DFT results

compound	symmetry	theory	remark	result	experiment
AsMgPSn	Cc, No. 9	LAK	-	formation energy -0.41 eV per atom	-
CuNiV6	Pm-3, No. 200	r²SCAN	-	formation energy -0.07 eV per atom	-
Cu2TiSTe2	C2/m	r²SCAN	-	formation energy -0.64 eV per atom	-
BaMoO4	I41/amd	GGA-PBEsol	-	volume 18.7 Å³ per atom	BaMoO4 (I41/a): volume = 16.67 Å³/atom (298 K, diffraction)
I6MgRhTl	P312, No. 149	GGA-PBEsol	-	elastic Debye temperature 116.5 K	-
Br6Li2Re	R-3, No. 148	GGA-PBEsol	not the ground state	largest spin moment on one atom 2.539 μB	-
Cu3GaO6Y2	C2/m, No. 12	r²SCAN	doubtful	hole mass (harmonic mean over directions) 2.563 m_e	-
RuTa4W	P4/mmm, No. 123	MACE-MPA-0 (machine-learned potential)	-	elastic constant C44 90.00 GPa; Poisson's ratio (Hill average) 0.354; longitudinal speed of sound in a polycrystal 4.999 km/s; transverse speed of sound in a polycrystal 2.377 km/s; elastic Debye temperature 309.3 K	-